DFT results

ordered Rb0.5K0.5Cl [P4/mmm] by PET-OMAD-S (machine-learned potential) → atomic volume 28 Å³/atom
Bi2PbZrO6 [Pmm2] by SCAN → atomic volume 17 Å³/atom
TiMoRu2 [P4/mmm] by MACE-MPA-0 (machine-learned potential) → formation enthalpy -0.3 eV atom⁻¹
strontium digallide [P6/mmm] by PET-MAD-S 1.6 (machine-learned potential) (remark: without LO-TO splitting) → ω_max(Γ) 223 cm-1
rhombohedral Ni3Se2 [R32] by LDA → density of states within about 0.2 eV of the Fermi energy 0.417 states/eV per atom
calcium nitride hydride [P-3m1], +4.5% shear strain between [11-20] and [1-100] by HSE06@PBE → computed lowest direct band-gap energy E_dir 2.681 eV
SnPtS2Se2 [Imm2] by PBE → θ_D from elastic constants 226.9 K
Mg2Pb3S4Se [Imm2], +3% biaxial strain in the (001) plane by rev-vdW-DF2 → harmonic mean of the directional hole effective masses 0.424 mₑ
CoPtFe [I4mm] by PET-OMat-S (machine-learned potential) → lowest Γ-point phonon frequency excluding acoustic modes (imaginary reported as negative) 115.3 cm-1
Zn5S4Se [R3m] by PBEsol → electron band mass 0.15 mₑ
zincblende gallium phosphide by GFN1-xTB (tight binding) → empirical Vickers hardness estimate 5.935 GPa, longitudinal acoustic velocity (polycrystalline average) 5.710 km/s, v_t (polycrystal) 3.254 km/s, θ_D from elastic constants 381.3 K [observed: hardness 940 kgf/mm² (zincblende), longitudinal speed of sound 6.3 km/s, transverse speed of sound 3.75 km/s, Debye temperature 456 K (zincblende)]
double perovskite Ba2CaOsO6, -0.5% biaxial strain in the (111) plane by PBEsol (remark: not the ground state) → lattice constant a 8.308 Å, crystal density 6.962 g/cm^3, average nearest-neighbor distance ⟨d_NN⟩ 2.154 Å, distance from barium to the closest atom in its first coordination shell 2.931 Å, maximum distance from Ba to its first-shell neighbors 2.964 Å, ε_zz (z normal to the (111) plane) 0.484 % [observed: unstrained Ba2CaOsO6 (Fm-3m): a = 8.359 Å (diffraction)]